First-principles data

GGA-PBE gives TiInN2 in P4/mmm a calculated band gap Eg of 0.0 eV. LDA (VWN) predicts that BeZnS2 in P-4m2, No. 115 has an orientationally averaged effective hole mass (harmonic average) of 0.424 m₀. GGA-PBEsol gives Y2C in R-3m, No. 166 ((0001)-plane biaxial strain: +1.5%) a strain perpendicular to the (0001) plane of -0.620 %. DFT-LDA gives Pt3Ga in I4/mcm, No. 140 a DOS near EF (about ±0.4 eV) of 0.540 states/eV per atom. GFN1-xTB (tight binding) predicts that Al2GaP2As in I-4m2 has an isotropic shear modulus μ (Hill approximation) of 35.14 GPa, a Young's modulus (Voigt–Reuss–Hill average) of 90.00 GPa, a single-crystal elastic constant C11 of 123.1 GPa, a single-crystal elastic constant C12 of 29.51 GPa, a single-crystal elastic constant C13 of 52.86 GPa and a single-crystal elastic constant C33 of 98.37 GPa. GGA-PBEsol predicts that KMgAs in P4/nmm has a lowest ω_opt(Γ) (< 0 if imaginary) of 99.39 1/cm, a lattice thermal conductivity (κxx + κyy + κzz)/3 at 300 K of 3.816 W/m-K, a lattice contribution to the thermal conductivity normal to the c axis at 300 K of 4.933 W/m-K, a lattice contribution to the c-axis thermal conductivity at 300 K of 1.583 W/m-K and an average lattice thermal conductivity of the isotopically pure crystal at 300 K of 3.887 W/m-K. GW (G0W0@PBE) gives GaAl2As3 in I-4m2, No. 119 a calculated band gap Eg of 1.9 eV. In the lab, TiRu (Pm-3m) shows a = 3.067 Å (B2). GGA-PBEsol gives B2 TiRu an a-axis lattice constant of 3.046 angstrom, a volumetric mass density of 8.754 g/cm³, a mean nearest-neighbour (NN) spacing of 2.638 angstrom and an avg. distance from Ti to its 8 NNs of 2.638 angstrom. Experiment gives unstrained ZnS (zinc blende, F-43m) a band gap of 3.68 eV (direct, bulk). GGA-PBE gives zinc-blende ZnS ((001)-plane biaxial strain: -1.5%) a calculated lowest direct bandgap of 2.233 eV. Measurements on C (diamond, Fd-3m) at ambient pressure find a highest zone-centre phonon of 1332 cm⁻¹ (single crystal, Raman). GGA-PBE predicts that cubic diamond (C) (P = 6 GPa) (remark: without LO-TO splitting) has a highest Γ-point phonon frequency of 1310 1/cm. In experiments on CaTe (Fm-3m), the optical gap is 4.1 eV. HSE06 hybrid DFT predicts that NaCl-type CaTe has a calculated band gap Eg of 2.3 eV. r2SCAN+rVV10 predicts that InBP2 in P3m1, No. 156 has a calculated band gap Eg of 0.0 eV. DFT-LDA predicts that CrB-type NiB has a DOS near EF (about ±0.2 eV) of 0.274 states/eV per atom and a mean magnitude of the group velocity on the Fermi surface of 4.892 10⁵ m/s. PET-OMAD-S (machine-learned potential) predicts that TaNbN in P4/nmm, No. 129 has a single-crystal elastic constant C44 of 78.43 GPa, a VRH Poisson's ratio of 0.320, a polycrystalline longitudinal elastic wave velocity vl of 5.412 km/s, a speed of sound (shear waves, polycrystal) of 2.786 km/s and a Debye temperature from elastic constants of 395.6 K. Experimentally, Mo (Im-3m) at ambient pressure has a volume of 15.57 Å³/atom (diffraction). GGA-PBEsol gives Mo in Im-3m, No. 229 (P = 15 GPa) a volume per atom of 15 Å³/atom. In the lab, LaCl3 (P63/m) shows a bulk modulus of 30.1 GPa. PET-OMAD-S (machine-learned potential) predicts that hexagonal LaCl3 in P63/m has a bulk modulus B of 25 GPa.